Simulation summary

We ran GFN1-xTB (tight binding) on Al<sub>3</sub>PAs<sub>2</sub> (P6<sub>3</sub>mc, #186) and found that its volume is 21.5 Å³ per atom.
We ran SevenNet-l3i5 (machine-learned potential) on Rh<sub>3</sub>WTi<sub>2</sub> (P4/mmm, #123) and found that its volume is 15.0 Å³ per atom.
When TaNbMo2P4 (Amm2) is calculated with optB88-vdW, the volume is 15.5 Å³ per atom.
We ran DFT-r2SCAN on TaIrNi (P63/mmc) and found that its volume is 13.9 Å³ per atom.
When Si<sub>2</sub>SSe<sub>3</sub> (Cm, #8) is calculated with r²SCAN+D3(BJ), the volume is 27.2 Å³ per atom.
We ran DFT-r2SCAN on AlB2-type calcium disilicide (pressure: 5 GPa) and found that its volume is 19.0 Å³ per atom. Experiment gives CaSi2 (P-3m1) at ambient pressure a volume of 22.25 Å³/atom (diffraction).
When AuBiOSe (Cmme) is calculated with DFT (LDA), the volume is 18.9 Å³ per atom.
We ran DFT-HSE06 on SnZn<sub>2</sub>SiSb<sub>3</sub>P (P1, #1) and found that its volume is 27.2 Å³ per atom.
When L12 Ir<sub>3</sub>Sc (Pm-3m, #221) is calculated with MS2, the volume is 14.8 Å³ per atom.
When TiLaN<sub>2</sub> (R-3m, #166) is calculated with DFT-PBEsol, the volume is 12.6 Å³ per atom.
When Al<sub>2</sub>InAsSb<sub>2</sub> (P3m1, #156) is calculated with DFT-PBEsol, the volume is 28.7 Å³ per atom.
We ran DFT (LDA) on In<sub>3</sub>NAs<sub>2</sub> (P3m1, #156) ((10-10) in-plane biaxial strain of +2%) and found that its volume is 23.6 Å³ per atom.